DFT results

RbNa2Mn3P3 (P4/nmm)
functional: r2SCAN
maximum local magnetic moment: 3.79 μB
saturation magnetization: 0.00 T
unsigned degree of spin polarisation at E<sub>F</sub>: 0.0 %
energy gain of the FM state over the most stable alternative spin configuration: -486 meV per magnetic atom

Cs<sub>3</sub>SrTlSn<sub>3</sub> (P2<sub>1</sub>/m)
functional: r2SCAN
net magnetization: 0.00 μB per atom

CsBa<sub>2</sub>Th<sub>2</sub>NbO<sub>9</sub> (P-3m1)
functional: HSE06
net magnetization: 0.00 μB per atom

KBiP2O7 (P21/c)
functional: r2SCAN
net magnetization: 0.00 μB per atom

NaBO2 (P21/c)
functional: r2SCAN
bulk modulus B: 55 GPa

Lu<sub>3</sub>Ni<sub>2</sub>PdIn<sub>3</sub> (P-62m)
functional: r2SCAN
net magnetization: 0.00 μB per atom

KNa2CoO4 (I-42m)
functional: r2SCAN
cell volume per atom: 14.5 A^3/atom

MnO (F-43m)
functional: r2SCAN+U, averaged at 300 K
avg. m<sub>h</sub>*: 4.09 m_e

La<sub>2</sub>NiVO<sub>6</sub> (P-1)
functional: r2SCAN+U
formation energy from the elements: -2.99 eV/atom

Th<sub>2</sub>IrN<sub>2</sub> (I4/mmm)
functional: r2SCAN
calculated electronic band gap: 0.00 eV

LiLuAs (P4/nmm)
functional: PBE
ρ: 7.55 g/cm^3
atomization energy per atom: 3.85 eV/atom
total density of states (TDOS) at E<sub>F</sub>: 0.75 per eV per atom

K<sub>2</sub>PdBr<sub>3</sub>F (Amm2)
functional: r2SCAN
ε<sub>elec</sub> from r2SCAN: 3.25

Gd2C (Fd-3m)
functional: r2SCAN
net magnetization: 5.31 μB per atom
experimental value: Gd2C (anti-CdCl2-type layered rhombohedral, R-3m): saturation moment per atom = 5.2 μB (single crystal, 2 K, vibrating sample magnetometry)

MoSeCl<sub>3</sub> (C2/m)
functional: HSE06
calculated electronic band gap: 1.76 eV

α-Li<sub>5</sub>GaO<sub>4</sub>
functional: HSE06
net magnetization: 0.00 μB per atom

B1 CrN, spin-paired calculation
functional: PBE
cell volume per atom: 8.3 A^3/atom
experimental value: CrN (Fm-3m): volume = 8.92 Å³/atom (diffraction)